DFT results

Crystal & Symmetry & Case & Theory & Cell volume per atom [Å³/atom] & measured \\
\hline
ZnCrF6 & R-3 & -1.2% uniaxial strain along [0001] & HISS & 12.8 & - \\
sulfur trioxide & P2_1/c & - & r²SCAN+D3(BJ) & 13.0 & volume 13.78 Å³/atom (diffraction) \\